{"compound": "NbTi3N4", "space_group": "Pm-3m, no. 221", "method": "isotropic Eliashberg theory in r2SCAN", "superconducting transition temperature from isotropic Eliashberg theory [K]": 22.8}
{"compound": "Mo3S4", "space_group": "R-3, no. 148", "method": "isotropic Eliashberg theory in r2SCAN", "superconducting transition temperature from isotropic Eliashberg theory [K]": 16.4, "experiment": "superconducting temperature 1.6 K (PbMo6S8 type)"}
{"compound": "HfZr2N3", "space_group": "P-3m1", "system": "spin-orbit: if heavy", "method": "Eliashberg theory (on r2SCAN's linear response, with PBEsol's spin-orbit correction)", "superconducting transition temperature from isotropic Eliashberg theory [K]": 13.3, "anisotropic Eliashberg Tc (r2SCAN, with any spin-orbit correction) [K]": 14.0, "electron-phonon coupling strength": 0.86, "α²F-weighted log-average phonon energy from r2SCAN, including any correction for SOC [meV]": 27.4, "Sommerfeld constant from r2SCAN with any spin-orbit coupling correction included [mJ/(mol K²)]": 8.31, "r2SCAN London penetration depth λL in the clean limit, including any SOC correction [nm]": 33}
{"compound": "TcNbSi", "space_group": "P-62m, no. 189", "method": "isotropic Eliashberg theory in PBEsol", "superconducting transition temperature from isotropic Eliashberg theory [K]": 13.4}
{"compound": "In5Te6", "space_group": "R-3m, no. 166", "system": "spin-orbit: if heavy", "method": "Eliashberg theory (on r2SCAN's linear response, with PBEsol's spin-orbit correction)", "superconducting transition temperature from isotropic Eliashberg theory [K]": 2.3, "anisotropic Eliashberg Tc (r2SCAN, with any spin-orbit correction) [K]": 2.4, "electron-phonon coupling strength": 0.82, "α²F-weighted log-average phonon energy from r2SCAN, including any correction for SOC [meV]": 5.6, "Sommerfeld constant from r2SCAN with any spin-orbit coupling correction included [mJ/(mol K²)]": 13.58, "r2SCAN London penetration depth λL in the clean limit, including any SOC correction [nm]": 67}
{"compound": "Pb3Y", "space_group": "Pm-3m, no. 221", "system": "spin-orbit: if heavy", "method": "Eliashberg theory (on r2SCAN's linear response, with PBEsol's spin-orbit correction)", "superconducting transition temperature from isotropic Eliashberg theory [K]": 5.9, "anisotropic Eliashberg Tc (r2SCAN, with any spin-orbit correction) [K]": 6.0, "electron-phonon coupling strength": 1.24, "α²F-weighted log-average phonon energy from r2SCAN, including any correction for SOC [meV]": 6.0, "Sommerfeld constant from r2SCAN with any spin-orbit coupling correction included [mJ/(mol K²)]": 15.05, "r2SCAN London penetration depth λL in the clean limit, including any SOC correction [nm]": 56, "experiment": "superconducting temperature 4.72 K (L1_2)"}
{"compound": "Hg4ThRa3", "space_group": "P4/mmm, no. 123", "method": "isotropic Eliashberg theory in PBEsol", "superconducting transition temperature from isotropic Eliashberg theory [K]": 0.3}
{"compound": "Zr2Sc", "space_group": "R-3m, no. 166", "system": "spin-orbit: if heavy", "method": "isotropic Eliashberg theory in r2SCAN", "superconducting transition temperature from isotropic Eliashberg theory [K]": 8.1}
{"compound": "Mo2Ti2CN3", "space_group": "P63/mmc, no. 194", "system": "spin-orbit: if heavy", "method": "isotropic Eliashberg theory in r2SCAN", "superconducting transition temperature from isotropic Eliashberg theory [K]": 1.3}
{"compound": "Nb4C3N", "space_group": "Pm-3m", "method": "isotropic Eliashberg theory in PBEsol", "superconducting transition temperature from isotropic Eliashberg theory [K]": 19.5}
{"compound": "HgSn3SbAs", "space_group": "P21/m", "method": "isotropic Eliashberg theory in r2SCAN", "superconducting transition temperature from isotropic Eliashberg theory [K]": 5.0}
{"compound": "Sc3ZrTc8", "space_group": "P3m1", "method": "isotropic Eliashberg theory in r2SCAN", "superconducting transition temperature from isotropic Eliashberg theory [K]": 24.7}
{"compound": "AlNb6Ta", "space_group": "I4/mmm, no. 139", "method": "isotropic Eliashberg theory in r2SCAN", "superconducting transition temperature from isotropic Eliashberg theory [K]": 10.0}
{"compound": "In3Au2", "space_group": "P-3m1, no. 164", "method": "isotropic Eliashberg theory in r2SCAN", "superconducting transition temperature from isotropic Eliashberg theory [K]": 1.6}
{"compound": "Zr3O2", "space_group": "R-3c", "method": "isotropic Eliashberg theory in r2SCAN", "superconducting transition temperature from isotropic Eliashberg theory [K]": 0.0}
{"compound": "Zr2CO", "space_group": "R-3m, no. 166", "system": "spin-orbit: if heavy", "method": "isotropic Eliashberg theory in r2SCAN", "superconducting transition temperature from isotropic Eliashberg theory [K]": 1.6}
{"compound": "pentatungsten trisilicide", "space_group": "I4/mcm, no. 140", "system": "spin-orbit: if heavy", "method": "Eliashberg theory (on r2SCAN's linear response, with PBEsol's spin-orbit correction)", "superconducting transition temperature from isotropic Eliashberg theory [K]": 2.7, "anisotropic Eliashberg Tc (r2SCAN, with any spin-orbit correction) [K]": 2.7, "electron-phonon coupling strength": 0.59, "α²F-weighted log-average phonon energy from r2SCAN, including any correction for SOC [meV]": 16.4, "Sommerfeld constant from r2SCAN with any spin-orbit coupling correction included [mJ/(mol K²)]": 13.35, "r2SCAN London penetration depth λL in the clean limit, including any SOC correction [nm]": 76, "experiment": "superconducting temperature 2.7 K"}
{"compound": "zirconium monogermanide", "space_group": "Cmcm, no. 63", "system": "spin-orbit: if heavy", "method": "isotropic Eliashberg theory in r2SCAN", "superconducting transition temperature from isotropic Eliashberg theory [K]": 0.0}
{"compound": "Y7CaN8", "space_group": "Fm-3m, no. 225", "system": "spin-orbit: if heavy", "method": "isotropic Eliashberg theory in r2SCAN", "superconducting transition temperature from isotropic Eliashberg theory [K]": 0.0}
{"compound": "CoAl4Si", "space_group": "I4/mcm", "system": "spin-orbit: if heavy", "method": "isotropic Eliashberg theory in r2SCAN", "superconducting transition temperature from isotropic Eliashberg theory [K]": 1.9}
{"compound": "Sc2LiO3", "space_group": "P-3m1, no. 164", "system": "spin-orbit: if heavy", "method": "isotropic Eliashberg theory in r2SCAN", "superconducting transition temperature from isotropic Eliashberg theory [K]": 18.6}
{"compound": "W2B3", "space_group": "R-3m", "system": "spin-orbit: if heavy", "method": "Eliashberg theory (on r2SCAN's linear response, with PBEsol's spin-orbit correction)", "superconducting transition temperature from isotropic Eliashberg theory [K]": 3.1, "anisotropic Eliashberg Tc (r2SCAN, with any spin-orbit correction) [K]": 3.5, "electron-phonon coupling strength": 0.56, "α²F-weighted log-average phonon energy from r2SCAN, including any correction for SOC [meV]": 25.5, "Sommerfeld constant from r2SCAN with any spin-orbit coupling correction included [mJ/(mol K²)]": 6.57, "r2SCAN London penetration depth λL in the clean limit, including any SOC correction [nm]": 44}
{"compound": "Ir2BaAs2", "space_group": "I4/mmm, no. 139", "system": "spin-orbit: if heavy", "method": "Eliashberg theory (on r2SCAN's linear response, with PBEsol's spin-orbit correction)", "superconducting transition temperature from isotropic Eliashberg theory [K]": 2.9, "anisotropic Eliashberg Tc (r2SCAN, with any spin-orbit correction) [K]": 3.1, "electron-phonon coupling strength": 0.69, "α²F-weighted log-average phonon energy from r2SCAN, including any correction for SOC [meV]": 10.9, "Sommerfeld constant from r2SCAN with any spin-orbit coupling correction included [mJ/(mol K²)]": 10.68, "r2SCAN London penetration depth λL in the clean limit, including any SOC correction [nm]": 66}
{"compound": "Rh3LaB2", "space_group": "P6/mmm, no. 191", "method": "isotropic Eliashberg theory in PBEsol", "superconducting transition temperature from isotropic Eliashberg theory [K]": 4.7, "experiment": "superconducting temperature 2.82 K (CaCu5 type)"}